Simulation summary

| crystal | space group | case | experimental value | theory | remark | result |
|---|---|---|---|---|---|---|
| ordered InSe₀.₅S₀.₅ | P6̄m2, No. 187 | - | - | PBE+D3(BJ) | doubtful | density 5.094 g cm⁻³; c-axis lattice parameter 16.35 Å |
| CdMgSSe | Cm | - | - | GGA-PBE | - | cell volume per atom 26.4 Å³/atom |
| NbTaHfSe₆ | P3m1, No. 156 | - | - | rev-vdW-DF2 | - | formation enthalpy -0.97 eV per atom |
| w-BN | - | under uniaxial strain of +1.5% in the [0001] direction | unstrained BN (w-BN, P63mc): a = 2.55, c = 4.213 Å (298 K, X-ray structural analysis); unstrained BN (wurtzite, P63mc): density = 3.49 g/cm³ (296 K) | DFT-LDA | - | lattice parameter a 2.521 Å; c-axis lattice parameter 4.238 Å; density 3.533 g cm⁻³; average distance from each atom to its closest neighbor 1.550 Å; min. B–1NN distance 1.550 Å; distance from B to its farthest first-shell neighbor 1.587 Å |
| Pt₂Mn₅Re | Amm2, No. 38 | under uniaxial strain of -0.8% in the [001] direction | - | MACE-MPA-0 (machine-learned potential) | - | cell volume per atom 13.6 Å³/atom |
| Hf₂Si₃C₄Ge | R3m, No. 160 | +3% (0001) biaxial strain | - | rev-vdW-DF2 | - | cell volume per atom 14.3 Å³/atom |
| CdPbSeTe | R3m, No. 160 | at p = 2 GPa | - | PET-OMat-S (machine-learned potential) | without LO-TO splitting | maximum zone-center phonon frequency (no LO-TO splitting) 139 cm-1 |
| Hf₂ZrBa₃O₉ | Cmmm, No. 65 | - | - | MACE-MPA-0 (machine-learned potential) | without LO-TO splitting | maximum zone-center phonon frequency (no LO-TO splitting) 741 cm-1 |
| WMo | Cmmm | -4.5% biaxial strain in the (001) plane | - | GGA-PBEsol | - | distance from Mo to its farthest first-shell neighbor 2.757 Å; out-of-plane strain ε⊥ for the (001) orientation 4.056 % |
| OsK₂Br₆ | Fm3̄m, No. 225 | +2% uniaxial deformation along [001], cell otherwise fixed | - | RPBE | - | net magnetic moment μ 0.22 μB per atom |
| NbTiCP | R3m, No. 160 | - | - | GGA-PBEsol | - | lowest zone-center optical phonon frequency (negative if imaginary) 201.4 cm-1 |
| WVCO | P3m1, No. 156 | - | - | PET-OMAD-S (machine-learned potential) | - | cell volume per atom 11.4 Å³/atom |
| Mn2PAs | Pmc21 | - | - | GGA-PBE | - | distance from As to its farthest first-shell neighbor 2.449 Å |
| Al₂GaAs₂Sb | P3m1, No. 156 | - | - | r²SCAN | - | isotropic shear modulus μ (Hill approximation) 39.58 GPa; Young's modulus (Voigt–Reuss–Hill average) 98.71 GPa; elastic constant C11 123.0 GPa; elastic constant C12 37.38 GPa; elastic constant C13 32.02 GPa |
| NiFeRu₂ | C2/m, No. 12 | +1.2% (001) biaxial strain | - | GGA-PBEsol | - | net magnetic moment μ 0.54 μB per atom |
| rock-salt GaAs | - | - | GaAs (F-43m): shear modulus = 46.6 GPa, Young's modulus = 119 GPa (single crystal), Poisson's ratio = 0.24, longitudinal speed of sound = 5.24 km/s, transverse speed of sound = 3.35 km/s (300 K) | GFN1-xTB (tight binding) | - | isotropic shear modulus μ (Hill approximation) 20.75 GPa; Young's modulus (Voigt–Reuss–Hill average) 56.51 GPa; ΔE relative to the ZB phase 213.9 meV atom⁻¹; Poisson's ratio (Hill) 0.362; speed of sound (longitudinal, polycrystalline) 3.956 km/s; transverse elastic wave velocity in the polycrystal 1.842 km/s |